Computed values

Crystal	Symmetry	Case	lab value	Method	Remark	Cell volume per atom [Å³ per atom]
AgCu₄Ti	F4̄3m	-	-	HSE12	-	13.5
As4S3O	P1	-1.5% biaxial strain in the (001) plane	-	DFT-LDA	-	19.5
Cu₂Ir₂Ni	C2/m	-	-	HSE03	-	13.0
ordered In₀.₅Ga₀.₅S₀.₇₅Se₀.₂₅	R3m	-1% biaxial strain in the (0001) plane	-	r2SCAN+D3(BJ)+SOC	-	24.4
ordered PbGe₀.₅Si₂.₅	P3m1	-	-	SCAN	-	24.9
ScTe	P4/nmm	-	ScTe (P63/mmc): volume 24.71 Å³/atom (293 K, diffraction)	PET-OMAD-S (machine-learned potential)	-	24.0
BaCaO₆ScTa	F4̄3m	-	-	DFT (PBEsol)	-	13.3
AsB₄N₂P	P3m1	at 12 GPa	-	HSE06 hybrid DFT	-	8.7
Ti3Au	P4/mmm	-	Ti3Au (Pm-3m): volume 17.83 Å³/atom (diffraction)	EAM (force field)	doubtful: it relaxed to a cell whose proportions differ from the given one's by over 8%	18.0
CrCoPt2	P4/mmm	-	volume 13.66 Å³/atom (diffraction)	r2SCAN meta-GGA	-	14.1
HfNiPtZn	F4̄3m	-	-	DFT-LDA	-	14.5
Ag₂Ti	P6/mmm	-	-	r2SCAN meta-GGA	-	16.9
Al₆As₂P₃Sb	Cm	-	-	MACE-MPA-0 (machine-learned potential)	-	22.9
CaGaLuSi	Amm2	-	-	DFT (PBEsol)	-	22.0
Si2N2O	Cmc21	+1.5% biaxial strain in the (001) plane	unstrained Si2N2O (Cmc21): volume 11.81 Å³/atom (diffraction)	PET-OMAD-S (machine-learned potential)	-	12.3
B₂C₈HgN₈	P3̄m1	-3% biaxial strain in the (0001) plane	-	PET-MAD-S 1.6+D3(BJ) (machine-learned potential)	-	16.1
AgAuC₆CuNa₃	Cm	-	-	optB88-vdW	-	17.8
InSb₂ScTe₆	Imm2	-	-	HISS	doubtful: it relaxed to a cell whose proportions differ from the given one's by over 8%	33.0
H₂Hf₂Pd	I4/mmm	-	-	DFT (PBEsol)	-	12.2
ordered In₀.₂₅Ga₀.₅Al₀.₂₅As	P4̄2m	-	-	r2SCAN meta-GGA	-	24.1
Bi₂O₆S	C2/c	-	-	DFT (PBEsol)	-	13.0
AsAuO₅Zr	C2/c	-	-	vdW-DF3-opt1	-	14.8
H₅Rb₂Y	I4mm	-	-	HSE06 hybrid DFT	-	33.7
P₃SiZr₂	P4̄m2	-	-	r2SCAN meta-GGA	-	16.9